Simulation summary

- wurtzite AlN in P63mc: LDA volume 10.3 Å³ per atom [experiment: volume = 10.43 Å³/atom (diffraction)]
- α-elemental tin in Fd-3m, #227: PBEsol volume 34.9 Å³ per atom [experiment: volume = 34.19 Å³/atom (diffraction)]
- AlBN2 in R3m, #160, -1.5% biaxial strain in the (0001) plane: LDA volume 7.8 Å³ per atom
- fluoroperovskite caesium calcium fluoride, at 6 GPa: LDA volume 16.1 Å³ per atom
- SrGaSnH in P3m1, #156, -0.8% biaxial strain in the (0001) plane: PBEsol volume 21.0 Å³ per atom [experiment: unstrained SrGaSnH (P3m1): volume = 22.59 Å³/atom (diffraction)]
- Heusler ScNi2Sn in Fm-3m, #225: MS2 volume 14.8 Å³ per atom [experiment: volume = 15.10 Å³/atom (diffraction)]
- LiPdAl2 in Fm-3m, #225: PBEsol volume 13.8 Å³ per atom [experiment: volume = 13.81 Å³/atom (diffraction)]
- ullmannite nickel antimonide sulfide: PBEsol volume 16.7 Å³ per atom [experiment: volume = 16.95 Å³/atom (diffraction)]
- alpha-germanium monotelluride, +1.2% biaxial strain in the (0001) plane: r2SCAN volume 28.2 Å³ per atom [experiment: unstrained GeTe (Fm-3m): volume = 27.27 Å³/atom (diffraction)]
- body-centered cubic tantalum metal: PBE volume 18.3 Å³ per atom [experiment: volume = 18.01 Å³/atom (diffraction)]
- V3Co in Pm-3n, #223: r2SCAN volume 12.3 Å³ per atom
- B11 TiAg in P4/nmm: PBE+rVV10L volume 17.2 Å³ per atom [experiment: TiAg (P4/mmm): volume = 17.17 Å³/atom (diffraction)]
- fluorite calcium difluoride: LDA volume 12.5 Å³ per atom [experiment: volume = 13.59 Å³/atom (diffraction)]
- titanium orthosilicate (TiSiO4) in Cmmm, #65: PBE volume 9.4 Å³ per atom
- hafnium disilicide (HfSi2) in Fddd, #70: r2SCAN volume 16.0 Å³ per atom [experiment: HfSi2 (Cmcm): volume = 16.23 Å³/atom (diffraction)]
- B3N2As in I-4m2: PBEsol volume 8.1 Å³ per atom
- layered LiRhO2: PBEsol volume 9.3 Å³ per atom
- TaVN in P4/nmm, #129: WC volume 11.4 Å³ per atom
- B2 PdCu in Pm-3m, at 20 GPa: MEAM (force field) volume 11.6 Å³ per atom [experiment: PdCu (Pm-3m) at ambient pressure: volume = 13.34 Å³/atom (diffraction)]
- hexagonal close-packed rhenium, +1.5% biaxial strain in the (10-10) plane: vdW-DF-C09 volume 14.9 Å³ per atom [experiment: unstrained Re (P63/mmc): volume = 14.71 Å³/atom (diffraction)]
- wurtzite Si0.5Ge0.5 in P63mc, #186, +1.2% biaxial strain in the (0001) plane: Tersoff (force field) volume 21.7 Å³ per atom
- Pt2Al3 in P-3m1, #164, +1.5% biaxial strain in the (0001) plane: MACE-MPA-0 (machine-learned potential) volume 16.5 Å³ per atom
- antiperovskite Sr3PbO: PET-OMAD-S (machine-learned potential) volume 26.8 Å³ per atom [experiment: volume = 27.32 Å³/atom (diffraction)]
- LuIn3 in Pm-3m, #221: optB86b-vdW volume 23.7 Å³ per atom [experiment: volume = 23.59 Å³/atom (diffraction)]